DFT results

HSE06 predicts that Ca2Pt2Cd in Immm, No. 71 has an electronic DOS in a window of about ±0.4 eV centered on the Fermi energy of 0.325 states/eV per atom.
MACE-MPA-0 (machine-learned potential) gives Ti6CN2 in P-31m, No. 162 a volume of 12.7 Å3/atom.
BEEF-vdW gives ZnGaPO in Pmc2_1, No. 26 a reflectance at 589 nm of 25.03 %, a RI at 589 nm of 2.898, a 589 nm extinction coefficient of 0.517, a RI at 193 nm of 1.970 and a 193 nm extinction coefficient of 2.185.
rigid-ion Morse (force field) predicts that ordered Ba0.5Sr0.5TiO3 in Pmm2, No. 25 (2:2 superlattice) (remark: doubtful) has a volume of 12.4 Å3/atom.
r²SCAN-L predicts that Mg2YAg in F-43m has an electronic DOS in a window of about ±0.4 eV centered on the Fermi energy of 0.600 states/eV per atom.
PBEsol predicts that SbTeSe in C2/m, No. 12 has a heat of formation of -0.12 eV atom⁻¹.
r2SCAN gives ordered Sn0.5Ge0.5Se2 in I-4, No. 82 (3:3 superlattice) a volume of 30.3 Å3/atom.
LDA gives Pd4CoNi in P4/nmm, No. 129 an electronic DOS in a window of about ±0.4 eV centered on the Fermi energy of 1.350 states/eV per atom, a spin polarization around the Fermi energy of -49.83 % and a largest atomic spin magnetic moment of 1.934 μ_B.
PBEsol predicts that Pb3SnSe2Te2 in Cm, No. 8 (remark: doubtful: the gap is so narrow that the bands may be inverted) has a directional harmonic mean hole mass ⟨1/m_h*⟩⁻¹ of 0.082 m_0.
HSE12 gives Y4PdPtAl2 in Pmm2, No. 25 (1:1 superlattice) a theoretical E_g of 0.00 eV.
r²SCAN+rVV10 gives YNiPtB2C in Cmmm, No. 65 (2:2 superlattice) an electronic DOS in a window of about ±0.4 eV centered on the Fermi energy of 0.362 states/eV per atom.
r2SCAN predicts that ZnCN2 in R-3m has an electron effective mass of 0.67 m_0.
AM05 gives TiPtNiCd in I-4m2, No. 119 (remark: doubtful: it includes the strain energy of another functional's geometry) a heat of formation of -0.43 eV atom⁻¹.
LDA+SOC predicts that Hf2Zr2CN2 in I-4m2 (1 + 1 superlattice) (remark: doubtful: it includes the strain energy of another functional's geometry) has a heat of formation of -1.50 eV atom⁻¹.
r2SCAN predicts that LaGaTe2 in Pmn2_1, No. 31 has a heat of formation of -1.26 eV atom⁻¹.
PET-OMAD-S (machine-learned potential) gives Ti3Nb in Pmmn a volume of 16.9 Å3/atom.
r2SCAN predicts that MgAgP in P4/nmm, No. 129 has a lattice parameter along the a axis of 3.958 Å, a c of 6.762 Å, a calculated density of 5.115 g/cm³, an average nearest-neighbor distance of 2.618 Å and a mean P–neighbor distance (9 nearest neighbors) of 2.756 Å.
PBEsol predicts that In2NbVO8 in Amm2, No. 38 (1:1 superlattice) (remark: doubtful) has an electron effective mass of 2.43 m_0.
PET-MAD-S 1.6 (machine-learned potential) predicts that In4HgSeTeS in P2/m, No. 10 (1:1 superlattice) has a Hill-averaged shear modulus G_H of 20.28 GPa, an E_Hill of 53.08 GPa, a frequency of the highest optical mode at Γ in the computed cell of 154.4 cm-1, a Poisson's ratio ν_H in the Hill approximation of 0.309, a longitudinal sound velocity v_l (polycrystalline) of 3.198 km s⁻¹ and a shear sound speed (polycrystalline) of 1.681 km s⁻¹.
HSE06 predicts that sodium titanium disulfide (NaTiS2) in P-3m1, No. 164 has an electronic DOS in a window of about ±0.4 eV centered on the Fermi energy of 0.430 states/eV per atom.
Stillinger-Weber (force field) predicts that Cd3Zn3SeSTe4 in P1, No. 1 (2:2 superlattice) has a bulk elastic modulus of 58 GPa.
HSE12s predicts that CaIrPtSiGe in Pmm2, No. 25 (1:1 superlattice) has a theoretical E_g of 0.00 eV.
HSE06 gives barium trisulfide (BaS3) in Aea2, No. 41 a volume of 28.8 Å3/atom. Experiment gives BaS3 (P21212) a volume of 24.16 Å³/atom (diffraction).
HSE12 predicts that CrMnAsP in P21 (2 + 2 superlattice) has a net magnetization of 1.10 μB/atom.
optB86b-vdW predicts that Pd2AuZn in P4/mmm has a theoretical E_g of 0.00 eV.
r2SCAN predicts that LiCo2Si in Fm-3m has a heat of formation of -0.31 eV atom⁻¹.
HLE17 gives SrMgPd2Si2 in P-3m1, No. 164 an electronic DOS in a window of about ±0.4 eV centered on the Fermi energy of 0.410 states/eV per atom.
PBEsol predicts that HfZrFe7 in C2/m, No. 12 (2:2 superlattice) has a volume of 13.1 Å3/atom.
PET-OMAD-S+D3(BJ) (machine-learned potential) predicts that ordered Cs0.5K0.5BaSb in P-3m1, No. 164 (1:1 superlattice) has a bulk elastic modulus of 27 GPa.
r²SCAN+D3(BJ) gives montroydite (HgO) in Pnma a median photon energy of the optical transitions of 5.707 eV.
MACE-MPA-0 (machine-learned potential) predicts that FeCo2Pt2Pd3 in I4mm, No. 107 (1:1 superlattice) has a θ_D from elastic constants of 343.1 K.
PBEsol predicts that TiAu2 in P6/mmm, No. 191 has a heat of formation of -0.36 eV atom⁻¹.